According to SCAN, Al3P2As [I-4m2] (remark: doubtful: it includes the strain energy of another functional's geometry) has a ΔHf of -0.7 eV atom⁻¹.
According to r2SCAN+SOC, Zr2TaSi2 [P4/mbm] (remark: doubtful: it includes the strain energy of another functional's geometry) has a ΔHf of -0.9 eV atom⁻¹.
According to BEEF-vdW, spinel ZnGa2O4 [Fd-3m, No. 227] has a ΔHf of -1.8 eV atom⁻¹.
According to RPA@r2SCAN, ZnGeO3 [Amm2, No. 38] has a ΔHf of -1.8 eV atom⁻¹.
At the WC level, CuAu-ordered CuInS2 [P-4m2] (remark: doubtful: it includes the strain energy of another functional's geometry) shows a ΔHf of -0.5 eV atom⁻¹. Experimentally, CuInS2 (I-42d) has a formation enthalpy of -222 kJ/mol (give or take 0.034, from 902 to 1,110 K, by Knudsen-cell mass spectrometry).
According to DFT (r2SCAN), Ti2MoSn [P4/mmm] has a ΔHf of -0.3 eV atom⁻¹.
At the MS2 level, CaMgSe2 [R3m, No. 160] shows a ΔHf of -1.7 eV atom⁻¹.
According to DFT (r2SCAN), ordered Ta0.5Nb1.5Ru [Amm2, No. 38] has a ΔHf of -0.3 eV atom⁻¹.
At the PET-OMAD-S (machine-learned potential) level, V3Ge [P4/mmm, No. 123] shows a ΔHf of -0.3 eV atom⁻¹. When V3Ge (cubic, Pm-3n) is measured, the formation enthalpy is -141.2 kJ/mol, or -0.3659 eV/atom (298 K).
At the BEEF-vdW level, FeIr7 [Fm-3m] (remark: not the ground state) shows a ΔHf of 0.0 eV atom⁻¹.
At the optB88-vdW level, SrFe2C2 [I4/mmm, No. 139] shows a ΔHf of -0.2 eV atom⁻¹.
At the vdW-DF3-opt1 level, TaRh3 [P6_3/mmc, No. 194] shows a ΔHf of -0.6 eV atom⁻¹.
According to vdW-DF-C09, CaPb2Br2Cl4 [Cm, No. 8] has a ΔHf of -1.9 eV atom⁻¹.
According to hybrid DFT (HSE06), BaN6 [P2_1/m, No. 11] (remark: doubtful: two programs disagree under PBEsol) has a ΔHf of -0.1 eV atom⁻¹. In experiments on it, the formation enthalpy is -5.3 kcal/mol.
At the DFT (LDA) level, MgHfPdIn [F-43m, No. 216] shows a ΔHf of -0.4 eV atom⁻¹.
According to DFT (PBEsol), In3AlN3P [P3m1, No. 156] has a ΔHf of -0.2 eV atom⁻¹.
According to r2SCAN+rVV10+SOC, NaCuInGaTe4 [I-4] has a ΔHf of -0.5 eV atom⁻¹.
According to DFT (PBEsol), BaInSi2Ge [Imm2, No. 44] has a ΔHf of -0.2 eV atom⁻¹.
According to DFT (r2SCAN), BSi2Bi [I-42d, No. 122] has a ΔHf of 0.3 eV atom⁻¹.
According to DFT (r2SCAN), Al5Sb3O3 [Pmm2] has a ΔHf of -1.2 eV atom⁻¹.
According to PBEsol+D3, MgAgInAl [Cm, No. 8] (remark: doubtful: it includes the strain energy of another functional's geometry) has a ΔHf of -0.1 eV atom⁻¹.
According to rMS-RPBEl, ordered W0.5Mo0.5Si [Imm2, No. 44] has a ΔHf of -0.1 eV atom⁻¹.
According to optB86b-vdW, BaB2SiS6 [P1, No. 1] (remark: doubtful: it includes the strain energy of another functional's geometry) has a ΔHf of -1.1 eV atom⁻¹.
At the DFT (r2SCAN) level, ordered LaGe0.5Si0.5 [Amm2, No. 38] shows a ΔHf of -0.9 eV atom⁻¹.
At the PET-OMat-S (machine-learned potential) level, SmNi2P2 [Fmmm, No. 69] shows a ΔHf of -1.0 eV atom⁻¹.
According to DFT (r2SCAN), AgCuCdSnSe3S [P1, No. 1] has a ΔHf of -0.4 eV atom⁻¹.
At the MS-PBEl level, YRu2Sb2 [I4/mmm, No. 139] shows a ΔHf of -0.5 eV atom⁻¹.
According to DFT (PBEsol), ZnIn3PSe4 [P1, No. 1] has a ΔHf of -0.5 eV atom⁻¹.
At the PET-OMat-S (machine-learned potential) level, HfTiMnAu [P4mm, No. 99] shows a ΔHf of -0.4 eV atom⁻¹.
At the optPBE-vdW level, HfZrAg [I4mm, No. 107] shows a ΔHf of -0.1 eV atom⁻¹.
According to DFT (LDA), Y2CoSn3 [Cm] (remark: doubtful: it includes the strain energy of another functional's geometry) has a ΔHf of -0.6 eV atom⁻¹.
According to PET-OMAD-S (machine-learned potential), BeAg2I3Br [Cm, No. 8] has a ΔHf of -0.5 eV atom⁻¹.